zinc blende TiC
functional: DFT (PBEsol)
calculated band-gap energy: 0.4 eV

hexagonal barium carbide Ba₃C in P6₃/mcm
functional: RPBE
calculated band-gap energy: 0.0 eV

BaCdF2Cl2 in R-3m
functional: DFT (PBEsol)
calculated band-gap energy: 3.1 eV

orthorhombic Tl₂OsCl₃Br₃ in Fmm2, biaxially strained by +2.4% in the (001) plane
functional: DFT (PBEsol)
calculated band-gap energy: 0.0 eV

CsCl in F-43m
functional: GW (G₀W₀@PBE)
calculated band-gap energy: 7.2 eV
lab value: CsCl (CsCl type, Pm-3m): band gap 8.3 eV (mostly low-temperature values)

GaAlO3 in Cm, +3.6% shear strain between [001] and [010]
functional: DFT-LDA
calculated band-gap energy: 2.7 eV
lab value: GaAlO3 (alloy, R-3c): band gap 6.45 eV (film, XPS energy-loss onset)

trigonal In₃As₂Sb in P3m1
functional: WC
calculated band-gap energy: 0.0 eV

YInAl2N4 in C2/m
functional: DFT (r2SCAN)
calculated band-gap energy: 2.4 eV

TiSiC2 in P63mc, on the lattice of TaSiC2
functional: DFT (r2SCAN)
calculated band-gap energy: 0.9 eV

orthorhombic platinum palladium germanide PtPdGe₂ in Pmc2₁
functional: DFT (PBE)
calculated band-gap energy: 0.0 eV

GeSiC2 in P-6m2
functional: hybrid DFT (HSE06)
calculated band-gap energy: 1.1 eV

ScNbO4 in Cmmm
functional: DFT (PBEsol)
calculated band-gap energy: 2.1 eV
lab value: ScNbO4 (monoclinic wolframite-type, P2/c): band gap 4.8 eV (powder, UV-vis diffuse reflectance)

tetragonal Ta-Co-Al compound TaCo₂Al in P4/mmm, ↑↓↑↓ spin stacking of (100) planes
functional: DFT (PBEsol)
calculated band-gap energy: 0.0 eV

tetragonal cadmium lead antimonide CdPbSb₂ in P4̄m2, under an applied pressure of 2 GPa
functional: AM05
calculated band-gap energy: 0.0 eV

ordered SnSSe₀.₅Te₀.₅, 2D sheet
functional: hybrid DFT (HSE06)
remark: doubtful: the step to a band edge, which was taken from another method's bands, may not hold here
calculated band-gap energy: 0.2 eV

trigonal ordered MoS₁.₅Se₀.₅ in P3̄m1, ε_biax = +3% in the (0001) plane, all other strains zero
functional: HSE06@PBE
calculated band-gap energy: 1.0 eV
lab value: MoS1.5Se0.5 (alloy, P63/mmc): optical gap 1.79 eV (1 layer, photoluminescence)

NaCl-type LaAs, biaxially strained by +4.5% in the (001) plane
functional: vdW-DF-cx
calculated band-gap energy: 0.0 eV

HfTiSe2Te2, sheet
functional: DFT (r2SCAN)
calculated band-gap energy: 0.0 eV

BaMnO2S in P4/mmm, on the lattice of BaTiO2S
functional: RPBE
calculated band-gap energy: 0.0 eV

cubic Mg-Sc-Al compound MgSc₂Al in Fm3̄m
functional: DFT (r2SCAN)
calculated band-gap energy: 0.0 eV

AuCu9Ga2 in P3m1, -1.6% biaxial strain in the (0001) plane
functional: AM05
calculated band-gap energy: 0.0 eV

orthorhombic tantalum niobium oxide TaNbO₅ in Cmcm
functional: hybrid DFT (HSE06)
calculated band-gap energy: 2.7 eV

trigonal lead cadmium sulfide PbCdS₂ in P3m1, under an applied pressure of 1.5 GPa
functional: DFT (PBE)
calculated band-gap energy: 1.2 eV

SnGeO4 in Cmmm, +2% biaxial strain in the (001) plane
functional: PBE0@PBE
calculated band-gap energy: 3.3 eV